DFT results

In the lab, unstrained HfO2 (P21/c) shows a highest zone-centre phonon of 773 cm⁻¹ (Raman scattering). Within DFT (r2SCAN), HfO2 in #225 (same cell size and shape as AmO2) (remark: without LO-TO splitting) is found to have a highest optical phonon frequency at Γ of 443 1/cm.

Within GFN1-xTB (tight binding), SnGe3Si6 in I-4m2 (remark: without LO-TO splitting) is found to have a highest optical phonon frequency at Γ of 461 1/cm.

CS14 in #166 (at 3 GPa) was studied in PET-OMat-S+D3(BJ) (machine-learned potential) (remark: without LO-TO splitting), where its highest optical phonon frequency at Γ equals 1517 1/cm.

MgPb3S4 in #25 was studied in PET-OMat-S (machine-learned potential) (remark: without LO-TO splitting), where its highest optical phonon frequency at Γ equals 276 1/cm.

Al2Ga3Hf3 in #47 was studied in DFT (PBEsol) (remark: without LO-TO splitting), where its highest optical phonon frequency at Γ equals 305 1/cm.

Within DFT (r2SCAN), ZrHfSi2 in #123 (remark: without LO-TO splitting) is found to have a highest optical phonon frequency at Γ of 355 1/cm.

Zn2BaSi in #59 was studied in DFT (PBEsol) (remark: without LO-TO splitting), where its highest optical phonon frequency at Γ equals 261 1/cm.

Within SevenNet-l3i5 (machine-learned potential), AuIr5 in #65 (remark: without LO-TO splitting) is found to have a highest optical phonon frequency at Γ of 156 1/cm.